compound  space group  case  lab value  method  result
K3PbPu3Se8  R-3m  -  -  r2SCAN+rVV10  nearest-neighbour Pu–Se distance 2.85 Å; nearest-neighbour Pb–Se distance 3.05 Å; nearest-neighbour K–Se distance 3.28 Å
C38H8F20Mo2N2O8  P-1  -  -  r2SCAN+rVV10 shifted to the HSE06 gap  589 nm refractive index for polarization 28° off the c-axis 1.79; RI at 589 nm (vibration direction 38° from b) 2.29; RI at 589 nm (vibration direction 59° from b) 2.78
monoclinic NH4FeBP2O8(OH)  P21/c  -  -  r2SCAN+U  mean Bader charge on nitrogen atoms -1.16 e; mean Bader charge on hydrogen atoms 0.53 e; mean Bader charge on iron atoms 2.06 e; mean Bader charge on boron atoms 2.45 e; mean Bader charge on phosphorus atoms 3.89 e; mean Bader charge on oxygen atoms -1.53 e
rhombohedral Rb3K3NiBr8  R-3m  -  -  r2SCAN+U+rVV10  total magnetic moment per atom 0.13 μB per atom
monoclinic ordered Sb2Se1.5S1.5  P21/m  -  -  r2SCAN+rVV10 shifted to the HSE06 gap  RI (long-wavelength limit) 3.54; ε_inf 12.5; n(589 nm) 4.52; birefringence Δn at long wavelengths 0.506; birefringence at 589 nm 1.013; energy at which direct absorption first reaches 1 per micrometre 1.68 eV
trigonal CdCl2 (cadmium chloride)  P-3m1  -  -  r2SCAN+rVV10  hole effective mass in the ab plane 2.5 m_0; hole effective mass along the c axis 1.9 m_0
YCrNpO6  P-31c  -  -  r2SCAN+U  depth of the opposite-spin VBM below the overall VBM 0.96 eV; conduction band edge splitting ΔE_c between spin channels 0.24 eV
Cs6SrCl8  R-3  -  -  r2SCAN+rVV10  mean Bader charge on cesium atoms 0.86 e; mean Bader charge on strontium atoms 1.61 e; mean Bader charge on chlorine atoms -0.84 e
monoclinic MgWO4 (magnesium tungstate)  P2/c  -  band gap 4.06 eV (wolframite, monoclinic)  HSE06 hybrid DFT  computed bandgap energy 4.41 eV
C15H13N3O2S  P-1  -  -  HSE06 hybrid DFT  computed smallest direct band-gap energy E_g,dir 2.34 eV; computed electronic band gap E_g with SOC included 2.34 eV
trigonal NaSrCdF6  P312  -  -  r2SCAN meta-GGA  enthalpy of formation -2.81 eV per atom
monoclinic La5Zr2S12  C2/m  -  -  r2SCAN+rVV10  nearest-neighbour Zr–S distance 2.51 Å; nearest-neighbour La–S distance 2.82 Å
monoclinic Y2AgAl3  Cm  -  -  r2SCAN meta-GGA  elastic stiffness C11 148 GPa; elastic stiffness C12 51.4 GPa; elastic stiffness C13 35.7 GPa; elastic stiffness C22 151 GPa; elastic stiffness C23 53.2 GPa; elastic stiffness C33 150 GPa
monoclinic MnCo2Ni8  C2/m  -  -  r2SCAN meta-GGA  elastic stiffness C46 -6.8 GPa
cubic ScPdAuIn  F-43m  -  -  r2SCAN meta-GGA  enthalpy of formation -0.77 eV per atom
KLaPdO3  C2/m  -  -  r2SCAN meta-GGA  elastic stiffness C46 2.9 GPa
orthorhombic SnTaS3  Pnma  -  -  HSE06 hybrid DFT  computed electronic band gap E_g with SOC included 0.00 eV
rhombohedral Tl3In3VBr8  R-3m  -  -  r2SCAN+U+rVV10  electron band mass 0.30 m_0
SrZn2Ga  Amm2  -  -  r2SCAN meta-GGA  shortest Zn–Zn bond length 2.53 Å; nearest-neighbour Zn–Ga distance 2.60 Å; nearest-neighbour Sr–Zn distance 3.25 Å
monoclinic SnC2O4 (tin(II) oxalate)  C2/c  -  -  r2SCAN+rVV10  electron density-of-states effective mass 8.0 m_0; 300 K effective density of conduction-band states N_C 5.7e+20 cm^-3; CB1–CB2 separation 0.02 eV; effective mass of holes 1.9 m_0; m_h* (DOS) 8.1 m_0; effective density of states in the valence band at 300 K 5.8e+20 cm^-3
tetragonal Pd2AgAs  P4/mmm  -  -  r2SCAN meta-GGA  average Bader volume of Pd 16.1 Å3; average Bader volume of Ag 16.8 Å3; average Bader volume of As 15.0 Å3
YPt2B2C  I4/mmm  -  -  r2SCAN meta-GGA  Y-4d N(E_F) per eV per Y atom 0.61; Pt-5d N(E_F) per eV per Pt atom 0.29; B-2p N(E_F) per eV per B atom 0.20; C-2p N(E_F) per eV per C atom 0.14
monoclinic SrCu3Sn2  C2/m  119Sn Mössbauer spectroscopy  -  r2SCAN meta-GGA  mean IS (vs. CaSnO3 or SnO2) 1.84 mm/s
TlBr2Cl  Pnna  -  -  r2SCAN+rVV10  energy above the hull (EAH) 11 meV per atom; cohesive energy per atom 2.34 eV per atom; crystal density 5.56 g/cm^3; E_form (SOC) -0.667 eV per atom
triclinic C12H10N2O7S2Zn2  P-1  -  -  r2SCAN+rVV10  effective electron mass along a direction 3° from [010] 3.6 m_0; electron eff. mass (3° off the (100) normal) 27 m_0
SrLa2Te4  I-42d  -  -  r2SCAN shifted to the HSE06 gap + SOC  refractive index for 589 nm light polarised normal to the c axis 3.70; c-axis refractive index at 589 nm 3.68
monoclinic Fr2Rb3IO6  C2/m  -  -  r2SCAN shifted to the HSE06 gap  RI (long-wavelength limit) 1.78; ε_inf 3.16; n(589 nm) 1.81; birefringence Δn at long wavelengths 0.023; birefringence at 589 nm 0.028; Abbe number (ν_d) 33
triclinic C18H13N3  P-1  -  -  r2SCAN+rVV10  electron density-of-states effective mass 7.7 m_0; 300 K effective density of conduction-band states N_C 5.3e+20 cm^-3; CB1–CB2 separation 0.02 eV; effective mass of holes 4.9 m_0; m_h* (DOS) 5.9 m_0; effective density of states in the valence band at 300 K 3.6e+20 cm^-3
orthorhombic ScZr2Ru  Immm  -  -  r2SCAN meta-GGA  ε_1 at 633 nm 3.9; imaginary part of the dielectric function at 633 nm 25
SrMg5Ir2  Immm  -  -  r2SCAN meta-GGA  CIELAB lightness 81; color coordinate a* -1; b* 8; CIE 1976 a,b chroma 9
monoclinic ordered NaTa0.5Nb0.5N2  P2/m  -  -  r2SCAN meta-GGA  enthalpy of formation -1.05 eV per atom
cubic Fr2TmAgCl6  Fm-3m  -  -  r2SCAN+rVV10  maximum chlorine nuclear quadrupole resonance (NQR) frequency 6.11 MHz